Calculated properties

Q: What does PET-OMAD-S (machine-learned potential) give for SnGeSiN4 in Pm ((001) biaxial strain, ε = +2%)?
A: The volume is 13.3 Å^3/atom.

Q: What does r2SCAN meta-GGA give for Ba2LaRuO6 in R-3?
A: The volume is 15.7 Å^3/atom.
In experiments on Ba2LaRuO6 (P-1), the volume is 15.59 Å³/atom (diffraction).

Q: What does GFN1-xTB (tight binding) give for ordered Si0.5Ge0.5 in P-6m2 (uniaxially strained by -0.8% along [11-20])?
A: The volume is 22.9 Å^3/atom.

Q: What does MACE-MPA-0 (machine-learned potential) give for HfV4C3 in P63/mmc (at 5 GPa)?
A: The volume is 11.1 Å^3/atom.

Q: What does PBE+U give for RbCoP3O9 in P-6c2?
A: The volume is 14.3 Å^3/atom.

Q: What does DFT (PBEsol) give for ZrWAl6 in C2/m ((001) biaxial strain, ε = +1%)?
A: The volume is 16.1 Å^3/atom.

Task: estimate the r2SCAN+D3(BJ) result for Y3AlN4 in Pm.
Answer: volume 15.5 Å^3/atom

Q: What does r2SCAN meta-GGA give for MoFeCo2P2 in P-62m (remark: doubtful)?
A: The volume is 11.5 Å^3/atom.

Q: What does MACE-MPA-0 (machine-learned potential) give for AuAg7InSb in Pm?
A: The volume is 20.1 Å^3/atom.

Task: estimate the DFT (PBEsol) result for TaNbHfN3 in Amm2.
Answer: volume 10.9 Å^3/atom

Q: What does GFN1-xTB (tight binding) give for ordered Ga0.5Al0.5As in P3m1 (at 0.5 GPa)?
A: The volume is 22.6 Å^3/atom.

Task: estimate the PET-MAD-S 1.6+D3(BJ) (machine-learned potential) result for InAlO3 in Cc.
Answer: volume 14.8 Å^3/atom